Calculations on Ti5S2 (I4/mmm) with r²SCAN+rVV10 yield a maximum local magnetic moment of 1.16 μB, a saturation magnetisation μ_0M_s of 0.00 T, a magnitude of the spin polarization at the Fermi level of 0.00 % and a ferromagnetic stabilization energy relative to the lowest competing magnetic order of -43 meV per magnetic atom. With r²SCAN+rVV10, we obtain for Cr5ScTe9 (P-3) (remark: the magnetic order is undecided) a maximum local magnetic moment of 3.34 μB, a saturation magnetisation μ_0M_s of 0.18 T, a magnitude of the spin polarization at the Fermi level of 74 % and a ferromagnetic stabilization energy relative to the lowest competing magnetic order of -1 meV per magnetic atom. With r²SCAN, we obtain for Mn2ZnCaN4 (R3m) a maximum local magnetic moment of 2.71 μB, a saturation magnetisation μ_0M_s of 0.00 T and a ferromagnetic stabilization energy relative to the lowest competing magnetic order of -3 meV per magnetic atom. With r²SCAN+rVV10, we obtain for 3R-niobium disulphide a maximum local magnetic moment of 0.43 μB, a saturation magnetisation μ_0M_s of 0.00 T and a ferromagnetic stabilization energy relative to the lowest competing magnetic order of -8 meV per magnetic atom. Calculations on Re2TiO6 (Pbcn) with r²SCAN+U yield a maximum local magnetic moment of 0.46 μB, a saturation magnetisation μ_0M_s of 0.00 T and a ferromagnetic stabilization energy relative to the lowest competing magnetic order of -52 meV per magnetic atom. Calculations on Fe5Co6Si (Immm) with r²SCAN yield a maximum local magnetic moment of 3.14 μB, a saturation magnetisation μ_0M_s of 2.18 T, a magnitude of the spin polarization at the Fermi level of 5 % and a ferromagnetic stabilization energy relative to the lowest competing magnetic order of 157 meV per magnetic atom. With r²SCAN+U, we obtain for TiV2O6H2 (Pnma) a maximum local magnetic moment of 1.48 μB, a saturation magnetisation μ_0M_s of 0.00 T and a ferromagnetic stabilization energy relative to the lowest competing magnetic order of -9 meV per magnetic atom. With r²SCAN+U+rVV10, we obtain for Ti4Ge7MoF32 (Pm) (remark: the magnetic order is undecided) a maximum local magnetic moment of 2.25 μB, a saturation magnetisation μ_0M_s of 0.07 T and a ferromagnetic stabilization energy relative to the lowest competing magnetic order of 0.0 meV per magnetic atom. With r²SCAN, we obtain for TcSi22O48S (C2) (remark: the magnetic order is undecided) a maximum local magnetic moment of 1.48 μB, a saturation magnetisation μ_0M_s of 0.04 T and a ferromagnetic stabilization energy relative to the lowest competing magnetic order of 0.0 meV per magnetic atom. With r²SCAN, we obtain for Al2Ga2Zn5Ni8Zr (Amm2) (remark: the magnetic order is undecided) a maximum local magnetic moment of 0.37 μB, a saturation magnetisation μ_0M_s of 0.05 T, a magnitude of the spin polarization at the Fermi level of 4 % and a ferromagnetic stabilization energy relative to the lowest competing magnetic order of 0.0 meV per magnetic atom. With r²SCAN+rVV10, we obtain for Zr2S (P4/nmm) (remark: the magnetic order is undecided) a maximum local magnetic moment of 0.24 μB, a saturation magnetisation μ_0M_s of 0.00 T, a magnitude of the spin polarization at the Fermi level of 0.00 % and a ferromagnetic stabilization energy relative to the lowest competing magnetic order of -3 meV per magnetic atom. With r²SCAN, we obtain for Co11Zr3B4 (P6/mmm) a maximum local magnetic moment of 1.79 μB, a saturation magnetisation μ_0M_s of 0.00 T, a magnitude of the spin polarization at the Fermi level of 0.00 % and a ferromagnetic stabilization energy relative to the lowest competing magnetic order of -8 meV per magnetic atom. Calculations on Pb2IrO6 (P42/mnm) with r²SCAN (remark: the magnetic order is undecided) yield a maximum local magnetic moment of 0.51 μB, a saturation magnetisation μ_0M_s of 0.11 T, a magnitude of the spin polarization at the Fermi level of 59 % and a ferromagnetic stabilization energy relative to the lowest competing magnetic order of 3.6 meV per magnetic atom. Calculations on Sc2Cu2O5 (Pna2_1) with HSE06 (remark: the magnetic order is undecided) yield a maximum local magnetic moment of 0.72 μB, a saturation magnetisation μ_0M_s of 0.00 T and a ferromagnetic stabilization energy relative to the lowest competing magnetic order of 0.0 meV per magnetic atom. Calculations on PdIr2Mn (P4/nmm) with r²SCAN yield a maximum local magnetic moment of 3.86 μB, a saturation magnetisation μ_0M_s of 0.00 T, a magnitude of the spin polarization at the Fermi level of 0.00 % and a ferromagnetic stabilization energy relative to the lowest competing magnetic order of -181 meV per magnetic atom. In experiments on FePd (L1_0, P4/mmm), the saturation magnetisation is 1.382 T (298 K). In experiments on FePd (P4/mmm), the ordered moment is 3.01 μB (for Fe, extrapolated from room temperature to 0 K, by neutron diffraction). Calculations on FePd (C2/m) with r²SCAN yield a maximum local magnetic moment of 3.24 μB, a saturation magnetisation μ_0M_s of 1.43 T, a magnitude of the spin polarization at the Fermi level of 51 % and a ferromagnetic stabilization energy relative to the lowest competing magnetic order of 19 meV per magnetic atom. With r²SCAN, we obtain for Gd2HfO5 (Cmcm) a maximum local magnetic moment of 6.83 μB, a saturation magnetisation μ_0M_s of 0.00 T and a ferromagnetic stabilization energy relative to the lowest competing magnetic order of -4 meV per magnetic atom. With r²SCAN+U, we obtain for NbVO4 (P21/c) a maximum local magnetic moment of 1.46 μB and a saturation magnetisation μ_0M_s of 0.00 T. Calculations on NiBO3 (Cmcm) with r²SCAN yield a maximum local magnetic moment of 1.07 μB, a saturation magnetisation μ_0M_s of 0.27 T, a magnitude of the spin polarization at the Fermi level of 99 % and a ferromagnetic stabilization energy relative to the lowest competing magnetic order of 33 meV per magnetic atom. With r²SCAN+U, we obtain for V2AlCa2O9 (P2_1/m) (remark: the magnetic order is undecided) a maximum local magnetic moment of 0.70 μB, a saturation magnetisation μ_0M_s of 0.00 T and a ferromagnetic stabilization energy relative to the lowest competing magnetic order of 0.0 meV per magnetic atom. With r²SCAN, we obtain for Hf2CeON3 (Pnma) a maximum local magnetic moment of 0.83 μB, a saturation magnetisation μ_0M_s of 0.00 T and a ferromagnetic stabilization energy relative to the lowest competing magnetic order of -6 meV per magnetic atom. With r²SCAN, we obtain for Al17WZr36C18 (P-6m2) (remark: the magnetic order is undecided) a maximum local magnetic moment of 0.10 μB, a saturation magnetisation μ_0M_s of 0.01 T and a magnitude of the spin polarization at the Fermi level of 1 %. Calculations on SrLaO4 (Cm) with r²SCAN (remark: the magnetic order is undecided) yield a maximum local magnetic moment of 0.31 μB, a saturation magnetisation μ_0M_s of 0.12 T and a ferromagnetic stabilization energy relative to the lowest competing magnetic order of 0.0 meV per magnetic atom. With r²SCAN, we obtain for Ir2PbO6 (P-31m) a maximum local magnetic moment of 0.43 μB, a saturation magnetisation μ_0M_s of 0.19 T, a magnitude of the spin polarization at the Fermi level of 67 % and a ferromagnetic stabilization energy relative to the lowest competing magnetic order of 5 meV per magnetic atom. Experiment gives Sr2FeMoO6 (I4/m) a saturation magnetisation of 0.25 T (298 K). Calculations on double perovskite strontium iron molybdate (I4/m) with r²SCAN yield a maximum local magnetic moment of 3.74 μB, a saturation magnetisation μ_0M_s of 0.38 T, a magnitude of the spin polarization at the Fermi level of 100 % and a ferromagnetic stabilization energy relative to the lowest competing magnetic order of 123 meV per magnetic atom. With r²SCAN, we obtain for NbNiSr2O6 (I4/m) (remark: the magnetic order is undecided) a maximum local magnetic moment of 0.92 μB, a saturation magnetisation μ_0M_s of 0.00 T, a magnitude of the spin polarization at the Fermi level of 0.00 % and a ferromagnetic stabilization energy relative to the lowest competing magnetic order of -1 meV per magnetic atom. Calculations on Mo2KO5 (P-1) with r²SCANh yield a maximum local magnetic moment of 0.27 μB and a saturation magnetisation μ_0M_s of 0.01 T. Calculations on copper chromate (P2_1/m) with r²SCAN+U+rVV10 yield a maximum local magnetic moment of 0.70 μB, a saturation magnetisation μ_0M_s of 0.00 T and a ferromagnetic stabilization energy relative to the lowest competing magnetic order of -28 meV per magnetic atom. Calculations on CsHf12B16Bi7 (P3m1) with r²SCAN+rVV10 (remark: the magnetic order is undecided) yield a maximum local magnetic moment of 0.08 μB, a saturation magnetisation μ_0M_s of 0.02 T and a magnitude of the spin polarization at the Fermi level of 3 %. Calculations on Lu3V7SbSiO24 (P1) with HSE06 yield a maximum local magnetic moment of 0.74 μB, a saturation magnetisation μ_0M_s of 0.00 T and a ferromagnetic stabilization energy relative to the lowest competing magnetic order of -1.1 meV per magnetic atom. Calculations on CrTa16Mo7O48 (P1) with r²SCAN+U (remark: the magnetic order is undecided) yield a maximum local magnetic moment of 3.00 μB, a saturation magnetisation μ_0M_s of 0.03 T and a ferromagnetic stabilization energy relative to the lowest competing magnetic order of -11 meV per magnetic atom. With r²SCAN, we obtain for Pt4V3 (Amm2) (remark: the magnetic order is undecided) a maximum local magnetic moment of 1.30 μB, a saturation magnetisation μ_0M_s of 0.14 T and a magnitude of the spin polarization at the Fermi level of 20 %.